Crystal, Symmetry, Theory, Volume [A^3/atom], lab value
Au1 Ga1 In2, #160, r2SCAN, 23.4, -
barium (Ba), #63, r2SCAN, 66.1, "Ba (Im-3m): volume = 63.44 Å³/atom (300 K, diffraction)"